crystal; symmetry; system; theory; V/N [Å³ per atom]; experiment
metallic lithium; Fm-3m, no. 225; -; PET-OMAD-S (machine-learned potential); 20; volume 21.35 Å³/atom (diffraction)
AuCd-type IrMo; -; -; PBE; 15; volume 14.64 Å³/atom (diffraction)
B2 AgMg; Pm-3m, no. 221; -; PET-MAD-S 1.6 (machine-learned potential); 18; volume 18.00 Å³/atom (diffraction)
cubic indium monophosphide; F-43m, no. 216; external pressure of 6 GPa; PBEsol; 24; InP (F-43m) at ambient pressure: volume 25.41 Å³/atom (diffraction)
Pb4TeS3; Pm-3m, no. 221; -; PBEsol; 28; -
Al3PAs2; I-4m2, no. 119; -; PET-OMAD-S (machine-learned potential); 22; -
Zr2MoC2N; P3m1, no. 156; -; LDA; 11; -
YCsTe2; R-3m, no. 166; -; PBEsol; 38; -
antifluorite Rb2Se; Fm-3m; +0.75% biaxial strain in the (001) plane; MS2; 44; unstrained Rb2Se (Fm-3m): volume 42.97 Å³/atom (diffraction)
MoW2VC4; Pmm2, no. 25; -; SevenNet-0 (machine-learned potential); 10; -
caesium hexachloroplumbate(IV); Fm-3m, no. 225; (001) plane strained biaxially by -1.2%; PBEsol; 31; unstrained Cs2PbCl6 (Fm-3m): volume 31.38 Å³/atom (diffraction)
TiRhAl2; P4/mmm; -; r2SCAN; 15; -
BAlN2; R-3m, no. 166; -; PBEsol; 7; -
rutile-type iridium(IV) oxide; -; -; SCAN; 11; volume 10.68 Å³/atom (diffraction)
Pd; Fm-3m; +2.4% uniaxial strain along [001]; MEAM (force field); 15; unstrained Pd (Fm-3m): volume 14.71 Å³/atom (diffraction)
platinum; Fm-3m, no. 225; -; LDA; 15; volume 15.08 Å³/atom (diffraction)